With DFT-r2SCAN, we obtain for orthorhombic NbEu3N4 (Fmm2) a calculated bandgap energy of 0.0 eV.

With DFT-HSE06, we obtain for tetragonal BiAg3Ba2Sb4 (P-4m2) a calculated bandgap energy of 0.0 eV.

Calculations on orthorhombic Ga2Ca3Si3 (Cmcm) with DFT-HSE06 yield a calculated bandgap energy of 0.0 eV.

With DFT-HSE06, we obtain for BiFeO4 (Cmmm) a calculated bandgap energy of 1.3 eV.

With DFT-HSE06, we obtain for orthorhombic InAuS2 (Pccm) a calculated bandgap energy of 2.1 eV.

With DFT-HSE06, we obtain for FeSn2(BO3)2 (C2/m) a calculated bandgap energy of 1.9 eV.

Calculations on orthorhombic Al3LaSrO7 (Cmm2) with GW (G0W0@r²SCAN) yield a calculated bandgap energy of 7.2 eV.

Calculations on orthorhombic Ga5CoSc6 (Cmmm) with DFT-r2SCAN yield a calculated bandgap energy of 0.0 eV.

With r²SCAN+rVV10, we obtain for monoclinic Sn2AgCaTe4 (P2/m) a calculated bandgap energy of 0.0 eV.

With DFT-HSE06, we obtain for monoclinic SrSiN2 (P2_1/c) a calculated bandgap energy of 4.1 eV. Measurements on it find an optical gap of 4.2 eV (roughly, at an unstated temperature).

Calculations on cubic PuNdRb2O6 (Fm-3m) with DFT-HSE06 (remark: 4f levels left out) yield a calculated bandgap energy of 3.2 eV.

With DFT-HSE06, we obtain for rhombohedral IrHfBa2O6 (R-3m) a calculated bandgap energy of 0.9 eV.